Calculated properties

HSE06@PBE run on LiZnP, thin film exposing the (110) face, roughly 14 angstroms thick finished: calculated band gap = 1.87 eV
HSE06@PBE run on GaAl2P2As in Imm2 finished: calculated band gap = 2.14 eV
r2SCAN+rVV10 run on MnZnCl4 in C2/m finished: calculated band gap = 2.87 eV
DFT-PBEsol run on Sn3Ge2 in P4/mbm, (100) surface, 8.0 Å film finished: calculated band gap = 0.00 eV
DFT-PBE run on BiSi2NbO8(100) surface in I-4m2, 10.2 Å thin film finished: calculated band gap = 1.74 eV
hybrid DFT (HSE06) run on rucklidgeite (PbBi2Te4), two-dimensional (2D) nanosheet, number of layers: 2 finished: calculated band gap = 0.96 eV [experimental value: PbBi2Te4 (R-3m): band gap 0.23 eV (an indirect gap, at 17 K, by angle-resolved photoemission, on a single crystal)]
BLYP run on V3IrO8 in P2/m finished: calculated band gap = 0.00 eV
DFT (LDA) run on CdI2-type FeBr2 in P-3m1, two-dimensional (2D) nanosheet, number of layers: 2 finished: calculated band gap = 0.00 eV